{"compound": "BiSbS2Te", "space_group": "P2/m, monoclinic", "method": "HSE06@PBE", "calculated bandgap energy [eV]": 1.30}
{"compound": "YScGaAl3N6", "space_group": "C2, monoclinic", "method": "GGA-PBE", "calculated bandgap energy [eV]": 1.76}
{"compound": "chalcopyrite CuGaSe2", "method": "GGA-PBE", "calculated bandgap energy [eV]": 0.22, "observed": "band gap = 1.63 eV (chalcopyrite, 298 K, one of two listed values)"}
{"compound": "CdCl2", "space_group": "R-3m, rhombohedral", "method": "PBE0@PBE", "calculated bandgap energy [eV]": 5.49, "observed": "band gap = 6.4 eV (single crystal, near-normal-incidence reflectance)"}
{"compound": "orthorhombic BaCl2", "space_group": "Pnma", "system": "(001) surface, 4.7 Å film", "method": "PBE0@PBE", "calculated bandgap energy [eV]": 7.82}
{"compound": "Cu2SnS3", "space_group": "Cc, monoclinic", "system": "(010) slab, film thickness 11.4 Å", "method": "r²SCAN", "calculated bandgap energy [eV]": 0.27}
{"compound": "AuInSe2", "space_group": "R3m, rhombohedral", "system": "(11-20) slab, film thickness 4.3 Å", "method": "GGA-PBE", "calculated bandgap energy [eV]": 1.87}
{"compound": "InAl4P3As2", "space_group": "Cm, monoclinic", "method": "PBE+D4", "calculated bandgap energy [eV]": 1.31}
{"compound": "beta-InSe", "space_group": "P63/mmc", "method": "PBE+D3(BJ)", "calculated bandgap energy [eV]": 0.36, "observed": "band gap = 1.34 eV (as the energy of the lowest free exciton, at 17 K, by optical absorption, on a single crystal)"}
{"compound": "Hf2ZrS2Se4", "space_group": "Cm, monoclinic", "system": "2D form, layer count 1", "method": "HSE06@PBE", "calculated bandgap energy [eV]": 1.43}
{"compound": "SnGe2SeTe2", "space_group": "P3m1, trigonal", "system": "(11-20) slab, film thickness 4.2 Å", "method": "HSE06@PBE", "calculated bandgap energy [eV]": 1.26}
{"compound": "SnGeO4", "space_group": "Cmmm", "method": "GGA-PBE", "calculated bandgap energy [eV]": 0.76}
{"compound": "ScAlN2", "space_group": "P3m1, trigonal", "system": "(11-20) slab, film thickness 10.0 Å", "method": "HSE", "calculated bandgap energy [eV]": 3.17}
{"compound": "Cd3HgSeS3", "space_group": "Pm, monoclinic", "method": "PBE+D3(BJ)", "calculated bandgap energy [eV]": 0.42}
{"compound": "HfO2", "system": "(100)-cut slab, thickness: approx. 10 Å", "method": "r²SCAN+rVV10", "calculated bandgap energy [eV]": 4.69}
{"compound": "Hg2Zn2Se2TeS", "space_group": "R3m", "method": "HSE03", "calculated bandgap energy [eV]": 0.43}